DFT results

crystal & symmetry & system & observed & theory & remark & result \\
\hline
SnO & - & $\mathrm{N_{O}}$ defect in a sheet, 12.5% N & - & r2SCAN+rVV10 & - & density of states within about 0.4 eV of the Fermi level 0.235 states/eV per atom \\
InBi$_4$Te$_7$ & P$\bar{3}$m1 & $\mathrm{W_{Bi}}$ defect (site 1 of 2), 25% W & - & optB88-vdW & - & density of states within about 0.4 eV of the Fermi level 0.494 states/eV per atom \\
V3Mo5 & P4/mmm & - & - & DFT-PBEsol & - & density of states within about 0.4 eV of the Fermi level 0.622 states/eV per atom; shear modulus (Hill average) 103.9 GPa; Young's modulus (Hill average) 274.3 GPa; elastic constant C11 457.5 GPa; elastic constant C12 147.3 GPa; elastic constant C13 154.5 GPa \\
Ir$_3$Co & Pmmm & - & - & DFT-PBEsol & - & density of states within about 0.4 eV of the Fermi level 1.116 states/eV per atom; spin polarisation near the Fermi level -6.22 %; largest spin moment on one atom 1.191 μB \\
Sc4IrCo2 & R-3m & neutral Co-on-Ir antisite, 28-atom cell & - & DFT-r2SCAN & - & density of states within about 0.4 eV of the Fermi level 0.645 states/eV per atom \\
Fe$_3$Al & Fm$\bar{3}$m & $\mathrm{Hg_{Al}}$ defect, 1 in 8 & - & DFT-PBEsol & - & density of states within about 0.4 eV of the Fermi level 1.006 states/eV per atom; spin polarisation near the Fermi level -26.36 %; net spin moment of the cell 47.52 μB; largest spin moment on one atom 2.432 μB \\
Sr$_2$Pd$_3$AgBi$_4$ & P$\bar{4}$m2 & - & - & vdW-DF2 & - & density of states within about 0.4 eV of the Fermi level 0.440 states/eV per atom \\
TiNb2Ge6 & C222 & neutral Ge vacancy (next to 5 Ge, 4 Nb and 1 Ti), 36-atom cell & - & DFT (LDA) & - & density of states within about 0.4 eV of the Fermi level 0.408 states/eV per atom \\
Zr$_2$MoRh & P4/mmm & $\mathrm{Pb_{Mo}}$ defect, 1 in 8 & - & r2SCAN+SOC & - & density of states within about 0.4 eV of the Fermi level 0.758 states/eV per atom \\
CoPtNi$_2$Si$_5$ & P3m1 & $\mathrm{As_{Si}}$ defect (site 5 of 5), 1 in 20 & - & DFT-PBEsol & - & density of states within about 0.4 eV of the Fermi level 0.390 states/eV per atom \\
NiSnSb & R$\bar{3}$m & $\mathrm{Pb_{Sb}}$ defect, 1 in 8 & - & optB88-vdW & - & density of states within about 0.4 eV of the Fermi level 0.522 states/eV per atom \\
Nb$_4$GeC$_2$Sb & P$\bar{6}$m2 & $\mathrm{Al_{Ge}}$ defect, 1 in 4 & - & mBEEF & - & density of states within about 0.4 eV of the Fermi level 0.459 states/eV per atom \\
V3Ni & Pm-3n & Bi substituting for V, 1 in 24 & - & N12 & - & density of states within about 0.4 eV of the Fermi level 1.316 states/eV per atom \\
Sc$_4$Rh$_7$Ge$_6$ & Im$\bar{3}$m & - & - & mBEEF & - & density of states within about 0.4 eV of the Fermi level 0.413 states/eV per atom \\
Sr$_2$Pd$_4$PSb$_3$ & P$\bar{4}$m2 & $\mathrm{Sn_{Sb}}$ defect (4-fold site), 1 in 12 & - & DFT-PBEsol & - & density of states within about 0.4 eV of the Fermi level 0.486 states/eV per atom \\
CoNi2AgAl4 & P4/mmm & neutral Ag vacancy, 32-atom cell & - & HISS & - & density of states within about 0.4 eV of the Fermi level 0.187 states/eV per atom; spin polarisation near the Fermi level -6.07 %; largest spin moment on one atom 1.607 μB \\
Pt$_3$AgCu$_2$Al$_2$ & Pmmm & - & - & r2SCAN+SOC & - & density of states within about 0.4 eV of the Fermi level 0.247 states/eV per atom \\
TlInCuCl$_2$Br$_2$ & Cmcm & - & - & OFR2 & - & density of states within about 0.4 eV of the Fermi level 0.427 states/eV per atom \\
Pd$_2$PtAl & P4/mmm & - & - & DFT-PBEsol & - & density of states within about 0.4 eV of the Fermi level 0.716 states/eV per atom; shear modulus (Hill average) 73.48 GPa; Young's modulus (Hill average) 197.6 GPa; energy of mixing from Pt3Al and Pd3Al in the Pm-3m structure -3.503 meV/atom; Poisson's ratio (Hill average) 0.344; longitudinal speed of sound in a polycrystal 4.958 km/s \\
Mn$_3$ZnC & Pm$\bar{3}$m & - & ordered moment = 1.3 μB (powder, for Mn, 295 K, neutron diffraction) & DFT-PBEsol & - & density of states within about 0.4 eV of the Fermi level 0.914 states/eV per atom; spin polarisation near the Fermi level -23.02 %; largest spin moment on one atom 1.711 μB \\
Pt$_9$ZnIn$_2$ & P4/mmm & $\mathrm{Vac_{Pt}}^{0}$ defect (site 1 of 4), 24-atom cell & - & DFT-PBEsol & - & density of states within about 0.4 eV of the Fermi level 0.770 states/eV per atom \\
BaNi4O8 & R-3m & - & - & DFT-PBEsol & - & density of states within about 0.4 eV of the Fermi level 0.662 states/eV per atom; spin polarisation near the Fermi level 54.20 %; largest spin moment on one atom 0.719 μB \\
RuRhZnSn & F-43m & neutral Sn vacancy, 32-atom cell & - & DFT-PBEsol & - & density of states within about 0.4 eV of the Fermi level 0.711 states/eV per atom \\
Pd5BiSe & P4/mmm & neutral Pd-on-Bi antisite, 28-atom cell & - & DFT-HSE06 & doubtful: the average over energy may be far from the value at the Fermi level itself, and can even change the other way & density of states within about 0.4 eV of the Fermi level 0.472 states/eV per atom \\
In$_8$Sn$_3$ & C2/m & - & - & DFT-PBEsol & - & density of states within about 0.4 eV of the Fermi level 0.452 states/eV per atom \\
YbGdCu$_4$ & I$\bar{4}$m2 & - & - & DFT-r2SCAN & 4f moments left out & density of states within about 0.4 eV of the Fermi level 0.629 states/eV per atom; spin polarisation near the Fermi level 3.55 %; largest spin moment on one atom 6.890 μB \\
TiCo2Al2 & R3m & Ga substituting for Co (next to 6 Al and 6 Co), 1 in 14 & - & DFT-r2SCAN & - & density of states within about 0.4 eV of the Fermi level 0.807 states/eV per atom; spin polarisation near the Fermi level -22.97 %; net spin moment of the cell 12.56 μB; largest spin moment on one atom 1.066 μB \\
Pd8AuSn2 & Immm & - & - & DFT-HSE06 & - & density of states within about 0.4 eV of the Fermi level 0.285 states/eV per atom \\
MgPtPd$_2$ & P4/mmm & - & - & DFT-PBEsol & - & density of states within about 0.4 eV of the Fermi level 0.825 states/eV per atom \\
InAl2 & P-3m1 & - & - & SCAN & - & density of states within about 0.4 eV of the Fermi level 0.405 states/eV per atom \\
CdNi$_3$O$_4$ & Pm$\bar{3}$n & - & - & AM05 & - & density of states within about 0.4 eV of the Fermi level 0.451 states/eV per atom \\
Mo3ReS6Te2 & Pmm2 & neutral Te-on-S antisite (site 3 of 3), 24-atom cell & - & GAM & - & density of states within about 0.4 eV of the Fermi level 0.263 states/eV per atom \\